Simulation summary

At the PBE level, CaSrTi2O6 [P4/mmm] shows an effective mass of electrons of 0.57 m_0. According to WC, an ultrathin sheet of NiBrI (on the lattice of NiClI) (remark: without LO-TO splitting) has an ω_max(Γ) of 203 cm-1. At the r2SCAN level, RbAgCuBr4 [#119] shows an a-axis lattice constant of 7.237 Å, a unit cell dimension c of 9.334 Å, a crystallographic density Dx of 3.916 g/cm3 and a ⟨dNN⟩ of 2.624 Å. According to PBEsol, TiPdGe [#189] (remark: doubtful: it includes the strain energy of another functional's geometry) has a ΔEf of -0.70 eV/atom. At the MACE-MPA-0 (machine-learned potential) level, MgZn3S2Se2 [P3m1] (-0.75% uniaxial strain along [0001]) shows a V/N of 22.7 Å^3/atom. According to PBE+D4, Ba2Al4AsP3 [#4] (-1.5% uniaxial strain along [100], other dimensions held) has a computed direct gap Eg,dir of 1.149 eV. At the PBEsol level, InGa3Sb3As [#8] shows a computed energy gap of 0.00 eV. According to PET-MAD-S 1.6 (machine-learned potential), TiTaC2 [#59] (+1.5% shear strain between [001] and [100]) has a wavenumber of the lowest-lying optical phonon at the Brillouin zone centre (negative if imaginary) of 105.2 cm-1. At the PBEsol level, HfCoPtSi2 [#119] shows a crystallographic density Dx of 11.38 g/cm3, a ⟨dNN⟩ of 2.416 Å, an a-axis lattice constant of 3.777 Å, a unit cell dimension c of 9.994 Å and an average of the 8 shortest interatomic distances from the Pt site of 2.502 Å. According to MEAM (force field), D03 Fe3Al (at 10 GPa) has a wavenumber of the lowest-lying optical phonon at the Brillouin zone centre (negative if imaginary) of 255.0 cm-1. According to PET-OMat-S (machine-learned potential), MoCr2Si6 [C222] (-0.5% biaxial strain in the (001) plane) has a V/N of 12.4 Å^3/atom. At the PBE level, CoNiC2O6 [#148] shows an a-axis lattice constant of 4.661 Å, a unit cell dimension c of 14.95 Å, a crystallographic density Dx of 4.207 g/cm3 and a ⟨dNN⟩ of 1.460 Å. At the PET-MAD-S 1.6 (machine-learned potential) level, an ultrathin sheet of CaCl2 shows a ΔEf of -2.71 eV/atom. At the PBEsol level, SnSi2Ge3 [P3m1] (at 2 GPa) shows a relative volume change of -2.734 %. At the HSE06@PBE level, CdZnSi2O6 [R3] shows a computed energy gap of 4.78 eV. At the r2SCAN level, NaBiHf2O6 [Fm-3m] shows a V/N of 13.5 Å^3/atom. According to HSE06@PBE, Sr2MgWO6 [I4/m] has a computed energy gap of 4.85 eV. When Sr2MgWO6 (I4/m) is measured, the band gap is 3.6 eV (powder, diffuse reflectance). According to PET-MAD-S 1.6 (machine-learned potential), Ta4V3C7 [#166] (+4.5% shear strain between [1-100] and [0001]) has an E_strained − E_unstrained of 12.32 meV/atom and a shear stress τ of 8.632 GPa. At the CHGNet 0.3.0+D3(BJ) (machine-learned potential) level, GeC3O8 [#5] (+3% uniaxial strain along [100]) shows a V/N of 9.0 Å^3/atom. At the PET-OMat-S (machine-learned potential) level, Zr3Si2O10 [#139] (at 1.5 GPa) shows a V/N of 10.0 Å^3/atom. At the PBE+D3(BJ) level, CuSiO3 [#31] (at 1 GPa) shows a V/N of 11.9 Å^3/atom. Experimentally, CuSiO3 (R-3) at ambient pressure has a volume of 15.50 Å³/atom (diffraction). At the PBEsol level, PdAuAg6In4 [#8] shows a ΔEf of -0.14 eV/atom. According to PET-OMat-S (machine-learned potential), Sn3Si4C5Ge2 [Cm] has a V/N of 15.7 Å^3/atom. At the LDA level, AgZr2 [#139] (remark: doubtful) shows an avg. Fermi velocity vF of 4.181 10⁵ m/s.